Crystal & Symmetry & Case & Functional & Remark & Result & experiment \\
\hline
Nb1 Ta1 W2 & P4/mmm & - & PBEsol & - & elastic Debye temperature 300.5 K & - \\
Si1 Sn1 & P63mc & -1% [1-100] uniaxial strain & PBEsol & - & mean transverse strain 0.219 % & - \\
fluorite zirconium(IV) oxide & - & external pressure of 5 GPa & WC & - & hole mass (harmonic mean over directions) 0.705 m_e & - \\
Sc5Al2N7 & C2/m & - & MS2 & doubtful & mean electron effective mass 0.32 m_e & - \\
HfZrTi2Mo2N6 & Pm & -1% biaxial strain in the (001) plane & PBE & - & volume 10.5 Å³/atom & - \\
rutile rhodium(IV) oxide & - & +2.25% [110] uniaxial strain & PBEsol & - & lattice constant a 4.515 Å; lattice constant c 3.057 Å; density 7.192 g/cm³; mean distance to the nearest neighbour 1.951 Å; shortest distance from O to its first shell of neighbours 1.933 Å; longest distance from O to its first shell of neighbours 1.977 Å & unstrained RhO2 (P42/mnm): a = 4.487, c = 3.089 Å (powder X-ray diffraction); unstrained RhO2 (tetragonal, P42/mnm): density 7.2 g/cm³ (298 K) \\
GePb2C2 & R3m & at 1.5 GPa & rVV10 & - & volume 21.8 Å³/atom & - \\
YInN2 & P3m1 & - & PBEsol & - & calculated smallest direct gap 1.365 eV & - \\
Cd4 S1 Se3 & Pm & - & PBEsol & - & lattice constant a 6.954 Å; lattice constant b 4.261 Å; lattice constant c 7.383 Å; density 5.454 g/cm³; mean distance to the nearest neighbour 2.582 Å; β of the conventional cell 90.03 ° & - \\
ZrTiSnS6 & - & sheet & PBE & - & calculated smallest direct gap 0.941 eV & - \\
Pb5C4Ge & R3m & - & r2SCAN+rVV10 & - & volume 20.7 Å³/atom & - \\
γ-Ge2SiN4 & - & - & PBE & doubtful: it includes the strain energy of another functional's geometry & energy relative to the Imma (form 1) structure 95.86 meV/atom & - \\